PtS2, 2D slab; PBE; electron affinity: 4.56 eV
zeta phase FeZn13, +4.5% [100]/[010] shear strain; PBE; computed band gap: 0.00 eV
TiO2 (#154), under uniaxial strain of +0.8% in the [1-100] direction; GFN1-xTB (tight binding); energy relative to the unstrained cell: 0.156 meV/atom; uniaxial stress, positive in tension: 0.380 GPa
Cu2PbTiO4 (#119), pressurized to 20 GPa; PBE; volume: 11.6 Å³ per atom
SiO2 (Ima2); PBEsol; lattice constant c: 5.140 Å; density: 1.827 g/cm³; mean distance to the nearest neighbour: 1.616 Å; shortest distance from Si to its first shell of neighbours: 1.609 Å; longest distance from Si to its first shell of neighbours: 1.624 Å [measured: SiO2 (phase not stated): density = 2.65 g/cm³ (crystalline)]
Ag2HgSiTe4 (#121); r2SCAN; shear modulus (Hill average): 14.41 GPa; Young's modulus (Hill average): 39.00 GPa; elastic constant C11: 56.51 GPa; elastic constant C12: 37.55 GPa; elastic constant C13: 38.91 GPa
Mn4GaAlC4 (#12); WC (remark: not the ground state; doubtful: it includes the strain energy of another functional's geometry); formation energy: 0.33 eV per atom
Ge; r2SCAN; volume: 22.8 Å³ per atom [measured: volume = 22.64 Å³/atom (298 K, diffraction)]